Computed values

AlGaCu₂Se₄ (I4̄), temperature: 300 / Boltzmann equation in PET-MAD, on a structure that the potential relaxed and DFT didn't / share of the lattice thermal conductivity that is tunnelling between modes at 300 K by the Boltzmann equation in a learned potential 2.06 % / share of the heat-carrying phonons' scattering that is by four-phonon collisions at 300 K by the Boltzmann equation in a learned potential 19.9 % / free path beyond which half of the heat is carried at 300 K by the Boltzmann equation in a learned potential 175.3 nm / lattice thermal conductivity along a at 300 K by the Boltzmann equation in a learned potential 5.16 W/(m K) / lattice thermal conductivity along b at 300 K by the Boltzmann equation in a learned potential 5.16 W/(m K) / lattice thermal conductivity along c at 300 K by the Boltzmann equation in a learned potential 5.68 W/(m K)
SrGe₈O₂ (P3̄m1), temperature: 300 / Boltzmann equation in PET-MAD, on a structure that the potential relaxed and DFT didn't / share of the lattice thermal conductivity that is tunnelling between modes at 300 K by the Boltzmann equation in a learned potential 1.24 % / share of the heat-carrying phonons' scattering that is by four-phonon collisions at 300 K by the Boltzmann equation in a learned potential 7.7 % / free path beyond which half of the heat is carried at 300 K by the Boltzmann equation in a learned potential 88.1 nm / lattice thermal conductivity along a at 300 K by the Boltzmann equation in a learned potential 17.12 W/(m K) / lattice thermal conductivity along b at 300 K by the Boltzmann equation in a learned potential 17.12 W/(m K) / lattice thermal conductivity along c at 300 K by the Boltzmann equation in a learned potential 14.36 W/(m K)
NiNa₂O₂ (Cmc2₁), temperature: 300 / Boltzmann equation in PET-MAD, on a structure that the potential relaxed and DFT didn't / share of the lattice thermal conductivity that is tunnelling between modes at 300 K by the Boltzmann equation in a learned potential 5.22 % / share of the heat-carrying phonons' scattering that is by four-phonon collisions at 300 K by the Boltzmann equation in a learned potential 15.4 % / free path beyond which half of the heat is carried at 300 K by the Boltzmann equation in a learned potential 11.8 nm / lattice thermal conductivity along a at 300 K by the Boltzmann equation in a learned potential 16.47 W/(m K) / lattice thermal conductivity along b at 300 K by the Boltzmann equation in a learned potential 3.20 W/(m K) / lattice thermal conductivity along c at 300 K by the Boltzmann equation in a learned potential 2.73 W/(m K)
Be₄TeO₇ (F4̄3m), temperature: 300 / Boltzmann equation in PET-MAD, on a structure that the potential relaxed and DFT didn't / share of the lattice thermal conductivity that is tunnelling between modes at 300 K by the Boltzmann equation in a learned potential 1.00 % / share of the heat-carrying phonons' scattering that is by four-phonon collisions at 300 K by the Boltzmann equation in a learned potential 3.0 % / free path beyond which half of the heat is carried at 300 K by the Boltzmann equation in a learned potential 135.3 nm / lattice thermal conductivity along a at 300 K by the Boltzmann equation in a learned potential 66.88 W/(m K) / lattice thermal conductivity along b at 300 K by the Boltzmann equation in a learned potential 66.88 W/(m K) / lattice thermal conductivity along c at 300 K by the Boltzmann equation in a learned potential 66.88 W/(m K)
Al₂MgSiAs₄ (I4̄2m), temperature: 300 / Boltzmann equation in PET-MAD, on a structure that the potential relaxed and DFT didn't / share of the lattice thermal conductivity that is tunnelling between modes at 300 K by the Boltzmann equation in a learned potential 0.22 % / share of the heat-carrying phonons' scattering that is by four-phonon collisions at 300 K by the Boltzmann equation in a learned potential 11.4 % / free path beyond which half of the heat is carried at 300 K by the Boltzmann equation in a learned potential 310.8 nm / lattice thermal conductivity along a at 300 K by the Boltzmann equation in a learned potential 38.40 W/(m K) / lattice thermal conductivity along b at 300 K by the Boltzmann equation in a learned potential 38.40 W/(m K) / lattice thermal conductivity along c at 300 K by the Boltzmann equation in a learned potential 37.50 W/(m K)
Be2SiO4 (R-3), temperature: 300 / Boltzmann equation in PET-MAD, on a structure that the potential relaxed and DFT didn't / share of the lattice thermal conductivity that is tunnelling between modes at 300 K by the Boltzmann equation in a learned potential 1.50 % / share of the heat-carrying phonons' scattering that is by four-phonon collisions at 300 K by the Boltzmann equation in a learned potential 2.6 % / free path beyond which half of the heat is carried at 300 K by the Boltzmann equation in a learned potential 178.0 nm / lattice thermal conductivity along a at 300 K by the Boltzmann equation in a learned potential 49.46 W/(m K) / lattice thermal conductivity along b at 300 K by the Boltzmann equation in a learned potential 49.46 W/(m K) / lattice thermal conductivity along c at 300 K by the Boltzmann equation in a learned potential 81.01 W/(m K)
HgBe5I12 (C2), temperature: 300 / Boltzmann equation in PET-MAD, on a structure that the potential relaxed and DFT didn't / share of the lattice thermal conductivity that is tunnelling between modes at 300 K by the Boltzmann equation in a learned potential 35.00 % / share of the heat-carrying phonons' scattering that is by four-phonon collisions at 300 K by the Boltzmann equation in a learned potential 21.0 % / free path beyond which half of the heat is carried at 300 K by the Boltzmann equation in a learned potential 8.7 nm / lattice thermal conductivity along a at 300 K by the Boltzmann equation in a learned potential 0.40 W/(m K) / lattice thermal conductivity along b at 300 K by the Boltzmann equation in a learned potential 0.17 W/(m K) / lattice thermal conductivity along c at 300 K by the Boltzmann equation in a learned potential 0.27 W/(m K)
AlO₂H (Pmn2₁), temperature: 300 / Boltzmann equation in PET-MAD, on a structure that the potential relaxed and DFT didn't / share of the lattice thermal conductivity that is tunnelling between modes at 300 K by the Boltzmann equation in a learned potential 1.00 % / share of the heat-carrying phonons' scattering that is by four-phonon collisions at 300 K by the Boltzmann equation in a learned potential 4.0 % / free path beyond which half of the heat is carried at 300 K by the Boltzmann equation in a learned potential 20.9 nm / lattice thermal conductivity along a at 300 K by the Boltzmann equation in a learned potential 34.46 W/(m K) / lattice thermal conductivity along b at 300 K by the Boltzmann equation in a learned potential 19.48 W/(m K) / lattice thermal conductivity along c at 300 K by the Boltzmann equation in a learned potential 23.69 W/(m K); vs experimental value: thermal conductivity 10.9 W/(m K) (polycrystal, 295 K, time-domain thermoreflectance)
CaNpO4 (Cmmm), temperature: 300 / Boltzmann equation in PET-OMat, on a structure that the potential relaxed and DFT didn't / share of the lattice thermal conductivity that is tunnelling between modes at 300 K by the Boltzmann equation in a learned potential 2.00 % / share of the heat-carrying phonons' scattering that is by four-phonon collisions at 300 K by the Boltzmann equation in a learned potential 6.0 % / free path beyond which half of the heat is carried at 300 K by the Boltzmann equation in a learned potential 23.5 nm / lattice thermal conductivity along a at 300 K by the Boltzmann equation in a learned potential 4.27 W/(m K) / lattice thermal conductivity along b at 300 K by the Boltzmann equation in a learned potential 6.52 W/(m K) / lattice thermal conductivity along c at 300 K by the Boltzmann equation in a learned potential 15.31 W/(m K)
ZnAl2SnN4 (P-42m), temperature: 300, grain: 20 / Boltzmann equation in PET-MAD, on a structure that the potential relaxed and DFT didn't / share of the lattice thermal conductivity that is tunnelling between modes at 300 K by the Boltzmann equation in a learned potential 0.16 % / share of the heat-carrying phonons' scattering that is by four-phonon collisions at 300 K by the Boltzmann equation in a learned potential 2.8 % / free path beyond which half of the heat is carried at 300 K by the Boltzmann equation in a learned potential 253.8 nm / lattice thermal conductivity along a at 300 K by the Boltzmann equation in a learned potential 82.22 W/(m K) / lattice thermal conductivity along b at 300 K by the Boltzmann equation in a learned potential 82.22 W/(m K) / lattice thermal conductivity along c at 300 K by the Boltzmann equation in a learned potential 66.11 W/(m K)
ReMo₂InO₈ (Cm), temperature: 300 / Boltzmann equation in PET-MAD, on a structure that the potential relaxed and DFT didn't / share of the lattice thermal conductivity that is tunnelling between modes at 300 K by the Boltzmann equation in a learned potential 1.24 % / share of the heat-carrying phonons' scattering that is by four-phonon collisions at 300 K by the Boltzmann equation in a learned potential 2.5 % / free path beyond which half of the heat is carried at 300 K by the Boltzmann equation in a learned potential 63.5 nm / lattice thermal conductivity along a at 300 K by the Boltzmann equation in a learned potential 16.02 W/(m K) / lattice thermal conductivity along b at 300 K by the Boltzmann equation in a learned potential 15.21 W/(m K) / lattice thermal conductivity along c at 300 K by the Boltzmann equation in a learned potential 7.54 W/(m K)
GaInN₂ (P4̄m2), temperature: 300 / Boltzmann equation in PET-MAD, on a structure that the potential relaxed and DFT didn't / share of the lattice thermal conductivity that is tunnelling between modes at 300 K by the Boltzmann equation in a learned potential 0.00 % / share of the heat-carrying phonons' scattering that is by four-phonon collisions at 300 K by the Boltzmann equation in a learned potential 7.0 % / free path beyond which half of the heat is carried at 300 K by the Boltzmann equation in a learned potential 187.1 nm / lattice thermal conductivity along a at 300 K by the Boltzmann equation in a learned potential 102.91 W/(m K) / lattice thermal conductivity along b at 300 K by the Boltzmann equation in a learned potential 102.91 W/(m K) / lattice thermal conductivity along c at 300 K by the Boltzmann equation in a learned potential 75.64 W/(m K)